Simulation summary

We ran PET-OMAD-S+D3(BJ) (machine-learned potential) on tetragonal AlB₂N₂P [I4̄m2] and found that its frequency of the lowest Γ-point optical mode (negative values denote imaginary frequencies) is 289.3 cm^-1, its Tr(κ_L)/3 at 300 K is 57.95 W m-1 K-1, its κ_lat ⊥ c at 300 K is 63.48 W m-1 K-1, its c-axis component of the lattice thermal conductivity tensor at 300 K is 46.89 W m-1 K-1 and its orientation-averaged phonon thermal conductivity at 300 K for isotopically pure material is 59.34 W m-1 K-1.
We ran DFT-PBEsol on orthorhombic CdSiAsP [I2₁2₁2₁] (remark: doubtful) and found that its ε_s is 15.
We ran DFT-PBEsol on hexagonal NaRb₂P [P6₃/mmc] and found that its elastic constant C33 is 19.83 GPa, its elastic constant C44 is 10.40 GPa, its Poisson's ratio (Voigt–Reuss–Hill average) is 0.248, its v_L (polycrystal) is 3.198 km/s, its shear sound speed (polycrystalline) is 1.851 km/s and its Debye temperature from elastic wave velocities is 190.8 K.
We ran PET-OMAD-S+D3(BJ) (machine-learned potential) on rhombohedral indium gallium zinc oxide [R3m] and found that its Tr(κ_L)/3 at 300 K is 18.46 W m-1 K-1, its κ_lat ⊥ c at 300 K is 22.46 W m-1 K-1, its c-axis component of the lattice thermal conductivity tensor at 300 K is 10.46 W m-1 K-1 and its orientation-averaged phonon thermal conductivity at 300 K for isotopically pure material is 18.93 W m-1 K-1.
When tetragonal ordered Mg₀.₂Hg₀.₈S₀.₂Te₀.₈ [I4̄m2] is calculated with N12, the VRH shear modulus G is 13.51 GPa, the Young's modulus E in the Hill approximation is 36.35 GPa, the elastic constant C11 is 63.78 GPa, the elastic constant C12 is 21.85 GPa, the elastic constant C13 is 33.42 GPa and the elastic constant C33 is 48.71 GPa.
When tetragonal sodium magnesium orthophosphate [I4̄] (pressurized to 20 GPa) is calculated with DFT-HSE06, the V/N is 11 A^3/atom. Experimentally, NaMgPO4 (P212121) at ambient pressure has a volume of 10.93 Å³/atom (293 K, diffraction).
When monoclinic MnMgSe₂ [Cm] is calculated with DFT-r2SCAN (remark: not the ground state), the mass density is 3.792 g cm⁻³, the mean distance to the closest neighbouring atom is 2.556 angstrom, the cell length a is 13.90 angstrom, the unit-cell parameter b is 4.196 angstrom, the lattice constant c is 7.236 angstrom and the conventional unit-cell parameter β is 100.0 °.
We ran DFT (LDA) on cubic Pt₃Nb [Pm3̄m] and found that its near-Fermi-level density of states (DOS, window half-width ≈ 0.2 eV) is 1.312 states/eV per atom, its ⟨v_F⟩ is 2.622 10⁵ m/s, its VRH shear modulus G is 95.84 GPa, its Young's modulus E in the Hill approximation is 259.1 GPa, its elastic constant C11 is 400.1 GPa and its elastic constant C12 is 237.8 GPa.